Calculated properties

(11-20)-oriented CuNbO3 surface (space group R-3c), 7.7 Å film by DFT (PBEsol) => mean nearest-neighbour (NN) spacing 1.871 Å, film thickness (nucleus to nucleus) 7.588 Å, shortest nearest-neighbor distance 1.797 Å
AlSb (space group F-43m), (110) surface, 15.2 Å film by DFT (PBEsol) => electron affinity χ 4.39 eV; vs experimental value: electron affinity 3.6 eV ((110) face, photoelectric threshold minus the band gap)
(110)-oriented L10 TiGa surface, 15.7 Å film by revPBE (remark: doubtful: it includes the strain energy of another functional's geometry) => E_surf 1.27 J m-2
Ga5Al3As8 (space group P3m1), neutral Ga-on-Al antisite (site 3 of 3), 48-atom cell by HSE06@PBE => theoretical widest band gap in the vicinity of the Fermi level 1.159 eV, theoretical highest occupied to lowest unoccupied eigenvalue gap 1.159 eV
ordered Si0.5Ge0.5 (space group Pmma), neutral Ge vacancy, 32-atom cell, Ge-rich by PET-OMat-S (machine-learned potential) => E_f 3.00 eV
NiS (space group P-3m1), neutral S vacancy, 36-atom cell, Ni-rich by DFT (PBEsol) => E_f 0.27 eV
Mg4ZnS5 (space group C2/m), (100) surface, 21.2 Å film by HSE06@PBE => ionization potential 5.77 eV
K8SnPbI12 (space group P2/m) by PET-OMat-S+D3(BJ) (machine-learned potential) => polycrystalline shear wave velocity 1.279 km s⁻¹, Debye temperature from elastic constants 123.9 K
(0001)-oriented ilmenite-type cobalt titanium trioxide surface, 4.7 Å film by PBEsol+U (remark: doubtful: it includes the strain energy of another functional's geometry) => E_surf 1.28 J m-2
La2NiZnO6 (space group R-3), neutral Ni-on-Zn antisite, 40-atom cell, from the pure elements by DFT (PBEsol) (remark: doubtful) => E_f 0.89 eV
Bi2Sb4Se2Te7 (space group Cm) by PBE+D3(BJ) => mean layer spacing 9.901 Å
(11-20)-oriented ordered Sc0.5Al0.5N surface (space group P3m1), 6.7 Å film by WC => ionization potential 4.42 eV
Y5Ir3 (space group P4/ncc), substitutional Sc impurity at the Y site (10-fold site), 1 in 20 by DFT (PBE) => electronic density of states near the Fermi level (within about 0.4 eV) 0.685 states/eV per atom
Zr2SnGeO8 (space group I-42m) by MACE-MPA-0 (machine-learned potential) => average volume per atom 11.3 Å3/atom
HfZrN2 (space group P-6m2), neutral O interstitial, 36-atom cell by DFT (PBEsol) => largest displacement of a host atom 0.269 Å
Nb5SbO6 (space group I4/mmm) by MACE-MPA-0 (machine-learned potential) => incompressibility 175 GPa